Computed values

compound & space group & functional & volume [Å³/atom] & measured \\
\hline
TaMoNiAl & #216 & MACE-MPA-0 (machine-learned potential) & 14.6 & - \\
Fe4Pt5Ni & P4/mmm & PET-OMat-S (machine-learned potential) & 13.0 & - \\
SnSe$_2$ (tin diselenide) & #166 & HSE06+D3 & 27.2 & SnSe2 (P-3m1): volume = 25.73 Å³/atom (diffraction) \\
MgAg$_2$GeS$_4$ & #82 & r²SCAN & 22.4 & - \\